Simulation summary

Crystal	Symmetry	System	measured	Theory	Computed band gap [eV]
orthorhombic AgNO3 (001)	P2_12_12	15.3 Å thick film	-	GGA-PBEsol	1.89
orthorhombic Hf4RhPd (010)	Cmmm	10.5 Å thick film	-	GGA-PBEsol	0.00
rhombohedral Pb4SnSe4Te (11-20)	R-3m	6.5 Å thick film	bulk Pb4SnSe4Te (alloy, Fm-3m): band gap = 0.14 eV (300 K, handbook value)	GGA-PBEsol	0.00
monoclinic BaSr4Ca8 (110)	C2/m	15.5 Å thick film	-	HSE	0.00